DFT results

Within DFT-PBEsol, Ba2ZrGeO6 (Amm2) (using the Pb2ZrGeO6 cell parameters) is found to have a S-wave velocity of the polycrystalline material of 3.419 km s⁻¹ and a θD from elastic constants of 475.1 K. SnGe2O6 (C222) was studied in DFT (r2SCAN), where its theoretical bandgap energy equals 2.99 eV. Sn3GeTe4 (R3m) was studied in PW91 (remark: doubtful: the gap is so narrow that the bands may be crossed or inverted), where its theoretical bandgap energy equals 0.11 eV. HfTiCo3GeSi3 (Pm) ([010], [001] shear strain component = +2.25%) was studied in DFT-PBE, where its avg. NN distance rNN equals 2.390 Å, its shortest Hf–X distance (X in the first shell) equals 2.652 Å and its maximum first-shell Hf–neighbour separation r_max equals 3.188 Å. Within PET-MAD-S 1.6 (machine-learned potential), NaSbSeTe (R3m) is found to have an average volume per atom of 28.9 Å³ per atom. Heusler MnFe2Si was studied in RPBE, where its N(E) within ~0.2 eV of EF equals 0.981 states/eV per atom, its avg. Fermi velocity vF equals 1.360 10⁵ m/s, its spin polarization around the Fermi energy equals 97.73 % and its highest spin moment of any atom equals 2.381 μ_B. GaAlP2 (P3m1) was studied in DFT-PBEsol, where its unit-cell parameter a equals 3.847 Å, its lattice parameter c equals 6.333 Å, its density equals 3.245 g/cm^3 and its avg. NN distance rNN equals 2.359 Å. TiO2 (P3221) (biaxial ε∥ = -0.8%, (0001) plane) was studied in Buckingham (force field), where its average volume per atom equals 21.3 Å³ per atom. Experimentally, unstrained TiO2 (P42/mnm) has a volume of 10.41 Å³/atom (diffraction).